DFT results

Experiment gives Cd6Yb (I23) a = 15.638 Å (diffraction). When cubic Cd6Yb (I23, No. 197) is calculated with r²SCAN+rVV10, the a-axis length is 15.476 Å.
Measurements on BiPS4 (Ibca) find a volume of 24.13 Å³/atom (diffraction). We ran RPBE on orthorhombic BiPS4 (bismuth thiophosphate) (Ibca, No. 73) (remark: it relaxed far from the starting structure) and found that its atomic volume is 31.2 Å3/atom.
When EuF3 (Pnma) is calculated with vdW-DF3-opt2, the total magnetic moment per atom is 1.50 μ_B/atom.
We ran optB88-vdW on L21-AlTiNi2 and found that its spin contribution to the Ni magnetic moment is 0.00 Bohr magnetons.